First-principles data

crystal & symmetry & case & method & remark & theoretical band gap [eV] & experimental value \\
\hline
strontium aluminum niobium oxide (Sr$_2$AlNbO$_6$) & P4/mmm & - & PBEsol & - & 0.54 & - \\
GaAl2P3 & I-4m2 & (100) surface, 3.9 Å film & HSE06@PBE & - & 3.02 & - \\
tantalum silicide (Ta$_2$Si) & - & (101) film, thickness ≈ 10 Å, Pb substituted for the outermost Si & LDA & - & 0.00 & - \\
PbGeO$_4$ & - & (010) film, film thickness ca. 10 Å, Miller indices {110} in the underlying tetragonal lattice, Se substitution at the outermost O positions & rev-vdW-DF2 & doubtful: the cell isn't fully relaxed & 0.00 & - \\
TiSnSe4 & C2/m & - & LDA & - & 0.00 & - \\
WTeS & Cm & - & GW (G0W0 from PBE) & - & 1.16 & - \\
Cs2O & Pnnm & - & r2SCAN+D3(BJ)-ATM & - & 1.44 & Cs2O (R-3m): band gap = 2.0 eV (n-type) \\
Bi$_4$S$_4$ICl$_3$ & Pm & - & HSE06@PBE & - & 2.39 & - \\
In$_2$Ga$_2$P$_3$Bi(010) slab & Cm & 10.2 Å thick layer & PBEsol & - & 0.63 & - \\
WSSe & Cm & - & PBE & - & 0.82 & WSSe (P3m1): optical gap = 1.9 eV (film, 1 layer, 0 K, photoluminescence) \\
ScInN2 & P4/mmm & (110) surface, 4.5 Å film & PBEsol & doubtful: the gap is so narrow that the bands may be crossed or inverted & 0.07 & - \\
strontium magnesium hydride (Sr$_2$MgH$_6$) & - & (10-10) film, about 9 Å thick, orientation given in the ordered crystal's axes, with iodine in place of the outermost hydrogen & HSE06@PBE & - & 3.02 & - \\
orthorhombic Sb$_2$Se$_3$ & - & sheet, layer count 2 & LDA & - & 0.70 & bulk Sb2Se3 (Pnma): band gap = 1.2 eV (300 K) \\
hafnium nickel silicide (HfNi$_2$Si$_2$) & I4/mmm & (100) surface plane, 7.5 Å thick layer & revPBE & - & 0.00 & - \\
FeNiTlTeS & C222$_1$ & - & LDA & not the ground state & 0.00 & - \\
In2TeS & Pmn21 & (100) surface, 6.3 Å film & HSE06 & doubtful: the step to a band edge, which was taken from another method's bands, may not hold here & 0.74 & - \\
InGa3As3P & Amm2 & - & HSE06 & - & 0.95 & - \\
intermetallic BaHfZn$_2$(110) slab & P4/mmm & 5.0 Å thick layer & PBE & - & 0.00 & - \\
AlBN2 & - & sheet & r2SCAN+D4 & - & 3.78 & - \\
MnP-type PdSn(100) slab & - & 6.1 Å thick layer & r2SCAN & - & 0.00 & bulk PdSn (B31, Pnma): band gap = 0 eV (a metal, no gap) \\
magnesium zinc oxide (MgZnO$_2$) & P3m1 & - & HSE06@PBE & - & 3.46 & MgZnO2 (alloy, P63mc): band gap = 4.5 eV (film) \\
BaSrTiSnO$_6$ & F-43m & - & HSE03 & - & 4.67 & - \\
hexagonal CdTe(10-10) slab & - & 8.1 Å thick layer & HSE06@PBE & - & 2.01 & CdTe (P63mc): band gap = 1.47 eV (film, UV-Vis absorption) \\
intermetallic Sc$_3$Pb(100) slab & I4/mmm & 6.5 Å thick layer & BLYP & - & 0.00 & - \\